Calculated properties

According to revPBE+D3(BJ), Ga2SeS (No. 160) has a calculated Eg (direct) of 1.149 eV.
At the PBE+D3(BJ) level, Ti2CO2 (I-4m2) shows a calculated Eg (direct) of 0.909 eV.
According to rev-vdW-DF2, an ultrathin sheet of alpha-SnSe (No. 62) (1 layer) has a calculated Eg (direct) of 0.947 eV. When bulk SnSe (orthorhombic (GeS-type, Pnma)) is measured, the smallest direct gap is 1.07 eV (single crystal, 20 K, photoreflectance).
According to DFT (LDA), NaAg2SbS4 (No. 121) has a calculated Eg (direct) of 0.532 eV.
According to hybrid DFT (HSE06), Sc2Ge2S5 (No. 164) has a calculated Eg (direct) of 1.376 eV.
According to PBE0@PBE, Li2Bi2Se3S (No. 44) has a calculated Eg (direct) of 1.433 eV.
According to PBE+D3(BJ), the Al2PAs(11-20) surface (No. 156) (11.9 Å film) has a calculated Eg (direct) of 1.687 eV.
At the HSEsol level, the (010) face of HfO2 (hafnium oxide) (No. 18) (10.3 Å film) shows a calculated Eg (direct) of 3.704 eV. Experimentally, bulk HfO2 (phase not stated) has a smallest direct gap of 5.9 eV.